Simulation summary

MACE-MPA-0 (machine-learned potential) predicts that Cd3IrAu2 in P4/mmm (remark: doubtful: it relaxed to a cell whose proportions differ from the given one's by over 8%) has a softest optical mode frequency at q = 0 (negative if unstable) of 41.32 cm^-1.
PET-OMat-S (machine-learned potential) gives LaAgSe2 in No. 10 a compression modulus of 41 GPa.
PBEsol predicts that Ag2GeSTe2 in No. 36 (remark: without LO-TO splitting) has a highest Γ-point phonon frequency of 306 cm^-1.
r²SCAN gives ordered In0.8Al0.2As in No. 44 a softest optical mode frequency at q = 0 (negative if unstable) of 47.49 cm^-1.
HSE06 gives Mg3CdHg2Se2Te4 in P1 a computed bandgap of 1.64 eV.
PET-OMAD-S (machine-learned potential) gives Ca2Cu2BiAs in No. 187 a volume of 21.8 Å3/atom.
MACE-MPA-0 (machine-learned potential) predicts that HfPdIn in No. 63 has a Hill shear modulus of 38.45 GPa, a Hill-averaged Young's modulus of 103.5 GPa, an isotropic Poisson ratio (VRH) of 0.346, an aggregate compressional wave velocity V_P of 3.760 km s⁻¹, an isotropic aggregate V_S of 1.825 km s⁻¹ and a Debye temperature (elastic) of 228.1 K.
G0W0+BSE gives YHBrI in No. 186 (under 3 GPa pressure) a n_BSE(589 nm) of 2.382.
PBEsol gives TiPtAl2 in No. 123 a Debye temperature (elastic) of 412.0 K.
HSE06 gives Sc2In2Al3N7 in R3m a computed bandgap of 2.02 eV.
PBEsol gives La5YAu4Hg2 in I4mm a softest optical mode frequency at q = 0 (negative if unstable) of 16.74 cm^-1.
PBEsol predicts that Ti3Sn in No. 221 has a near-Fermi-level density of states (DOS, window half-width ≈ 0.2 eV) of 1.477 states/eV per atom and a ⟨v_F⟩ of 2.046 10⁵ m/s.
PBEsol+DMFT gives VP in No. 187 a largest lasting magnetic moment of any d shell in the paramagnetic regime of 0.102 μB, a maximum instantaneous local moment of a d shell of 1.837 μB and a quasiparticle mass renormalisation of 1.229.
r2SCAN0 gives AgAlSe2 in No. 84 a computed smallest valence-to-conduction band gap at the same k-point of 4.579 eV. As measured, AgAlSe2 (I-42d) has a band gap of 2.55 eV.
CHGNet 0.3.0 (machine-learned potential) gives α-NaFeO2-type SrHfN2 in No. 166 (biaxial ε_∥ = +2%, (0001) plane) a strain energy of 10.25 meV atom⁻¹ and a half-trace of the in-plane stress tensor (compression negative) of 5.574 GPa.
rVV10 gives VHfS4 in No. 187 a compression modulus of 44 GPa.
PBEsol predicts that Mg3Hf4Zr2 in P-1 (at 1 GPa) (remark: without LO-TO splitting) has a highest Γ-point phonon frequency of 250 cm^-1.
r²SCAN predicts that Rb2GeCl2Br4 in C2/m (remark: doubtful) has a static dielectric constant ε_0 of 6.6.
SevenNet-0 (machine-learned potential) gives Mo3N2 in No. 166 a compression modulus of 340 GPa.
MGGAC predicts that La6Cu2SiGeSe14 in P3 (-3.6% uniaxial strain along [1-100]) has a computed bandgap of 2.03 eV.
HSE12s gives Ti6GaSn2 in No. 189 a near-Fermi-level density of states (DOS, window half-width ≈ 0.2 eV) of 0.626 states/eV per atom.
HSE06 predicts that ordered GaP0.25As0.5Sb0.25 in No. 82 (-3% strain along [110], no Poisson relaxation) has an average nearest-neighbour interatomic distance of 2.415 Å, a minimum first-shell distance around As of 2.424 Å and a distance from As to its farthest first-shell neighbor of 2.477 Å.
PBEsol gives Ti6Ga2C in No. 123 (ε_[001] = +2%, uniaxial) a volume of 14.9 Å3/atom.
HSE06 predicts that BaPb2SnTe4 in No. 10 has a volume of 36.4 Å3/atom.
PET-OMat-S (machine-learned potential) predicts that AlB4N4P in No. 160 (remark: without LO-TO splitting) has a highest Γ-point phonon frequency of 1143 cm^-1.
HSE06 predicts that CuZr3N in No. 47 has an E_form of -0.69 eV/atom.
r2SCAN+SOC predicts that Mg3Ir2RhIn3 in No. 189 has a computed bandgap of 0.00 eV.
SCAN gives W4Se3STe4 in Cm (remark: doubtful: it includes the strain energy of another functional's geometry) an E_form of -0.28 eV/atom.
r²SCAN gives Zr4CdAg in No. 123 a computed bandgap of 0.00 eV.
HSE12s predicts that LuYO4 in No. 8 has a computed smallest valence-to-conduction band gap at the same k-point of 6.441 eV.
HSE06 gives BVO4 in No. 82 an E_form of -2.42 eV/atom.
MACE-MPA-0+D3(BJ) (machine-learned potential) predicts that GaCl in No. 12 ([100], [010] shear strain component = +3.6%) (remark: doubtful: it relaxed to a cell whose proportions differ from the given one's by over 8%; without LO-TO splitting) has a highest Γ-point phonon frequency of 326 cm^-1.